We ran GFN1-xTB (tight binding) on WNbSSe3 (P3m1, No. 156) and found that its mean density of states in a window of roughly ±0.2 eV centred on E_F is 0.783 states/eV per atom, its G_VRH is 14.66 GPa, its Young's modulus (Voigt–Reuss–Hill average) is 40.23 GPa, its elastic modulus C11 is 112.9 GPa, its elastic modulus C12 is 38.89 GPa and its elastic modulus C13 is 18.81 GPa.
When rutile GeO2 (P42/mnm) (+1.2% biaxial strain in the (001) plane) is calculated with DFT (PBEsol), the ε_s is 15.0. In experiments on unstrained GeO2 (P42/mnm), the static permittivity is 14.5 (single crystal, in the basal plane, infrared reflectance).
We ran HSE06@PBE on AlGaO3 (R3m, No. 160) ((11-20) biaxial strain, ε = -0.8%) and found that its calculated band gap E_g is 4.74 eV. In the lab, AlGaO3 (alloy, R-3c) shows a band gap of 6.45 eV (film, XPS energy-loss onset).
When ordered Mg0.25Zn0.75O (Pmm2, No. 25) ((001) biaxial strain, ε = -3%) is calculated with BLYP (remark: without LO-TO splitting), the highest Γ-point phonon frequency is 543 cm⁻¹.
We ran DFT-LDA on Pb2CGe (Pmn21) and found that its formation energy is 0.95 eV per atom.
We ran DFT (r2SCAN) on Mn2VMg2O8 (Pmn21, No. 31) and found that its total magnetic moment per atom is 0.54 μ_B/atom.
When AlGaNP (P3m1, No. 156) is calculated with PET-OMAD-S (machine-learned potential), the elastic modulus C44 is 46.92 GPa.
We ran DFT (PBEsol) on ordered AlP0.5As0.25Sb0.25 (Pmm2, No. 25) and found that its lowest zone-center optical phonon frequency (negative if imaginary) is 67.16 cm⁻¹.
When SnHfSi (Fdd2, No. 43) (pressure: 1.5 GPa) is calculated with DFT (PBE), the lattice parameter a is 5.394 angstrom, the unit-cell parameter b is 9.411 angstrom, the unit-cell parameter c is 9.076 angstrom, the volumetric mass density is 9.379 g/cm³, the mean nearest-neighbour (NN) spacing is 2.797 angstrom and the mean bond length between the Sn site and its 14 nearest neighbours is 3.135 angstrom.
We ran DFT (PBEsol) on NbHf7N8 (C2/m, No. 12) and found that its mean bond length between the Hf site and its 6 nearest neighbours is 2.240 angstrom.
When cubic perovskite SnPbO3 (pressure: 4 GPa) is calculated with PBE0, the calculated band gap E_g is 3.47 eV. In the lab, SnPbO3 (Fd-3m) at ambient pressure shows a band gap of 2.8 eV (powder, UV-vis diffuse reflectance).
When CrP (P63/mmc, No. 194) is calculated with DFT (PBE), the mean density of states in a window of roughly ±0.2 eV centred on E_F is 0.594 states/eV per atom and the average electron speed at the Fermi level is 3.630 10⁵ m/s.